DFT results

According to HSE06@PBE, litharge (PbO) has a calculated minimum vertical band gap of 3.232 eV. As measured, PbO (P4/nmm) has a smallest direct gap of 2.84 eV (300 K, optical absorption).